Calculated properties

rutile-type ruthenium dioxide | B3LYP | local spin moment on Ru: 1.05 μB
half-Heusler ZrCoSb | LAK | calculated min. direct gap: 1.93 eV
orthorhombic K2CuNbS4 (space group Fddd), geometry from r2SCAN plus rVV10 nonlocal correlation | LC-ωPBE | calculated min. direct gap: 8.03 eV
RhSi (space group P21/c) | vdW-DF3-opt2 | formation enthalpy: -0.79 eV atom⁻¹; vs measured: RhSi (P213): formation enthalpy = -122.17 kJ/mol, or -0.63312 eV/atom
alpha-CsCl (space group Pm-3m) | LAK | atomic volume: 35.3 A^3/atom; vs measured: volume = 35.04 Å³/atom (diffraction)
tetragonal strontium molybdate | LAK | formation enthalpy: -2.86 eV atom⁻¹; vs measured: formation enthalpy = -370.3 kcal/mol, or -2.676 eV/atom (298 K)
Ag2MoO4 (space group Fd-3m) | BLYP (remark: the highest polar mode's) | Γ-point TO mode frequency: 732 1/cm
cubic strontium fluoride | r2SCAN | E_coh: 5.41 eV atom⁻¹; vs measured: cohesive energy = 5.29 eV per atom (fluorite)
zinc-blende beryllium telluride | PBEsol | C33: 100 GPa | C44: 50.5 GPa | C66: 50.5 GPa
trigonal Cu3Mg(OH)6Cl2 (space group P-3m1) | MS2 | net spin moment: 0.17 Bohr magnetons per atom
euclase (BeAlSiO4(OH)) | AM05 | calculated min. direct gap: 5.70 eV
rock-salt thulium arsenide | r2SCAN+D3 | lattice constant a: 5.686 Å; vs measured: a = 5.711 Å (NaCl type)